Formula	Space group	System	Theory	Remark	Result	observed
TaNiAl2	I-4m2	-	EAM (force field)	doubtful: it relaxed to a cell whose proportions differ from the given one's by over 8%	lowest optical phonon at the zone centre (negative if imaginary) 126.5 cm⁻¹	-
orthorhombic calcium zirconium titanium oxide (Ca$_{2}$ZrTiO$_{6}$)	Amm2, no. 38	lattice parameters set to Pb$_{2}$ZrTiO$_{6}$ values	DFT (PBEsol)	-	lowest optical phonon at the zone centre (negative if imaginary) -64.37 cm⁻¹; mean electronic relative permittivity 4.680	-
trigonal In$_{2}$AlP$_{2}$As	P3m1, no. 156	-	SevenNet-0 (machine-learned potential)	-	lowest optical phonon at the zone centre (negative if imaginary) 41.62 cm⁻¹	-
hexagonal tantalum mononitride	P6$_{3}$/mmc, no. 194	under biaxial strain of -4.5% in the (0001) plane	PET-OMat-S (machine-learned potential)	-	lowest optical phonon at the zone centre (negative if imaginary) 132.7 cm⁻¹	-
tetragonal aluminum gallium nitride (AlGaN$_{2}$)	P4/mmm, no. 123	uniaxial [110] strain of -0.5%	DFT (r2SCAN)	-	lowest optical phonon at the zone centre (negative if imaginary) 230.8 cm⁻¹; mean electronic relative permittivity 5.893	Al0.5Ga0.5N (alloy, P63mc): electronic permittivity = 4.4 (film, in the basal plane, infrared ellipsometry)
tetragonal Zr$_{2}$CS$_{2}$	I4/mmm, no. 139	-	PBE+D3(BJ)	-	lowest optical phonon at the zone centre (negative if imaginary) 70.94 cm⁻¹	-
orthorhombic bismuth aluminum oxide (Bi$_{3}$AlO$_{6}$)	Imm2, no. 44	-	MACE-MPA-0 (machine-learned potential)	-	lowest optical phonon at the zone centre (negative if imaginary) -130.4 cm⁻¹	-
tetragonal calcium zinc arsenide (Ca$_{2}$ZnAs$_{2}$)	I4/mmm, no. 139	-	PET-OMAD-S (machine-learned potential)	-	lowest optical phonon at the zone centre (negative if imaginary) 37.63 cm⁻¹	-
L12 LaSn3	Pm-3m	-	DFT (PBE)	-	lowest optical phonon at the zone centre (negative if imaginary) 52.40 cm⁻¹	-
rhombohedral intermetallic NaCu$_{4}$Bi$_{2}$	R$\bar{3}$m, no. 166	-	MACE-MPA-0 (machine-learned potential)	doubtful: it relaxed to a cell whose proportions differ from the given one's by over 8%	lowest optical phonon at the zone centre (negative if imaginary) 37.04 cm⁻¹	-
rhombohedral scandium zinc indium oxide (ScZnInO$_{4}$)	R3m, no. 160	-	SevenNet-l3i5+D3(BJ) (machine-learned potential)	-	lowest optical phonon at the zone centre (negative if imaginary) 77.50 cm⁻¹	-
orthorhombic SiGe	Pmm2, no. 25	under biaxial strain of -1.5% in the (001) plane	PET-MAD-S 1.6 (machine-learned potential)	-	lowest optical phonon at the zone centre (negative if imaginary) 71.15 cm⁻¹	-